Simulation summary

1. SiZrO4 (#115), P = 3 GPa: PBEsol mean atomic volume 9.8 Å³ per atom [lab value: SiZrO4 (I41/amd) at ambient pressure: volume 10.88 Å³/atom (diffraction)]
2. Re2AgGa (P4/mmm), at 4 GPa: PBEsol mean atomic volume 14.5 Å³ per atom
3. Ti9Nb (#187), [0001] axis strained uniaxially by -3%: PET-MAD-S 1.6 (machine-learned potential) mean atomic volume 17.3 Å³ per atom
4. Pb2TiSnO6 (P4/mmm), P4/mmm order with 33% unlike pairs: PET-MAD-S 1.6 (machine-learned potential) mean atomic volume 12.9 Å³ per atom
5. titanium orthosilicate (#3), +2.4% isotropic strain within the (001) plane: PBE mean atomic volume 17.2 Å³ per atom
6. ordered In0.25Ga0.25Al0.5N (#6): MACE-MPA-0 (machine-learned potential) mean atomic volume 12.2 Å³ per atom
7. tungsten: PBE mean atomic volume 16.2 Å³ per atom [lab value: volume 15.85 Å³/atom (diffraction)]
8. HgSnN2 (#160), [11-20] axis strained uniaxially by +2.4%: PET-MAD-S 1.6 (machine-learned potential) mean atomic volume 16.4 Å³ per atom